Calculations on UTeO6 (space group No. 14) with r2SCAN yield a mh* at 23° from [101] of 1.6 mₑ, a hole mass along the b-axis of 1.8 mₑ and a mh* at 13° from [10−1] of 2.1 mₑ.
With r2SCAN, we obtain for MgTeO4 (space group Cmmm) an a-axis hole mass mh,a of 1.2 mₑ, a mh* along c of 1.9 mₑ and a hole mass along the b-axis of 2.2 mₑ.
With r2SCAN, we obtain for NaBaNiH3 (space group No. 194) an ab-plane hole mass of 2.5 mₑ and a mh* along c of 2.2 mₑ.
Calculations on RbSrCo2Br8 (space group P-1) with r2SCAN+U+rVV10 yield a mh* along c of 1.6 mₑ, a hole effective mass at 14 degrees from the crystallographic a direction of 15 mₑ and an effective mass of holes at 14° to the ac-plane normal of 33 mₑ.
With r2SCAN, we obtain for CsKHgO2 (space group No. 107) an ab-plane hole mass of 1.7 mₑ and a mh* along c of 2.8 mₑ.
With r2SCAN+rVV10, we obtain for C13H17NO3SSe2 (space group No. 2) a hole effective mass at 14 degrees from the crystallographic a direction of 36 mₑ and an effective mass of holes at 17° to the ab-plane normal of 47 mₑ.
Calculations on C8H20Ga2O2 (space group No. 2) with r2SCAN+rVV10 yield a hole effective mass at 6° from the b axis of 3.4 mₑ and a hole eff. mass (9° from bc-plane normal) of 12 mₑ.
Calculations on HfZnPN (space group No. 166) with r2SCAN yield an ab-plane hole mass of 0.28 mₑ and a mh* along c of 1.1 mₑ.
With r2SCAN, we obtain for SrTcTeO6 (space group P312) an ab-plane hole mass of 4.6 mₑ.
Calculations on NaIF4 (space group No. 140) with r2SCAN yield an ab-plane hole mass of 23 mₑ and a mh* along c of 21 mₑ.
Calculations on Ca3PbTe4 (space group No. 65) with r2SCAN+rVV10 yield an a-axis hole mass mh,a of 0.58 mₑ, a mh* along c of 1.2 mₑ and a hole mass along the b-axis of 20 mₑ.
With r2SCAN+rVV10, we obtain for Cs2LiCl3 (space group No. 15) an a-axis hole mass mh,a of 1.4 mₑ.
With r2SCAN+rVV10, we obtain for YCl2F (space group No. 71) an a-axis hole mass mh,a of 1.9 mₑ, a mh* along c of 2.1 mₑ and a hole mass along the b-axis of 13 mₑ.
With r2SCAN+rVV10, we obtain for ZrSnS3 (space group No. 11) a hole effective mass at 10 degrees from the crystallographic a direction of 0.20 mₑ, an effective mass of holes at 10° to the ab-plane normal of 1.0 mₑ and a hole mass along the b-axis of 1.2 mₑ.
Calculations on CaAg2GaF8 (space group No. 10) with r2SCAN yield a mh* at 5° from [101] of 14 mₑ and a hole mass along the b-axis of 26 mₑ.
Calculations on 2H delafossite CuAlO2 with r2SCAN yield an ab-plane hole mass of 2.7 mₑ and a mh* along c of 7.0 mₑ. Experiment gives CuAlO2 (delafossite 3R, R-3m) a hole mass of 0.9 m_e (single crystal, in the basal plane, 300 K, ARPES).
Calculations on Rb2LiPS4 (space group No. 2) with r2SCAN+rVV10 yield a hole effective mass at 7 degrees from the crystallographic a direction of 2.3 mₑ, an effective mass of holes at 4° to the ac-plane normal of 4.2 mₑ and an effective mass of holes at 19° to the ab-plane normal of 7.4 mₑ.
Calculations on IrBrF2 (space group C2/m) with r2SCAN+rVV10 yield an effective mass of holes in the [10−1] direction of 1.3 mₑ, a hole mass along the b-axis of 17 mₑ and a mh* at 5° from [101] of 22 mₑ.
Calculations on NH4PH2S2 (space group No. 67) with r2SCAN+rVV10 yield a hole mass along the b-axis of 0.44 mₑ, a mh* along c of 0.80 mₑ and an a-axis hole mass mh,a of 32 mₑ.
With r2SCAN+rVV10, we obtain for K2Tl2SnCl6 (space group No. 12) an effective mass of holes in the [101] direction of 0.74 mₑ, a hole mass along the b-axis of 4.8 mₑ and a mh* at 2° from [10−1] of 26 mₑ.
With r2SCAN, we obtain for NaBa2Fe2N3 (space group No. 15) a mh* at 5° from [101] of 0.46 mₑ, a hole mass along the b-axis of 4.2 mₑ and an effective mass of holes in the [10−1] direction of 17 mₑ.
Calculations on Na2Li(NH2)3 (space group No. 84) with r2SCAN yield an ab-plane hole mass of 16 mₑ and a mh* along c of 4.7 mₑ.
With r2SCAN, we obtain for Yb2Cu(SO4)2(TeO3)2 (space group P-1) a mh* along c of 15 mₑ.
Calculations on Na2YHgF8 (space group No. 2) with r2SCAN yield a hole effective mass at 5 degrees from the crystallographic a direction of 12 mₑ and a mh* at 8° from [01−1] of 49 mₑ.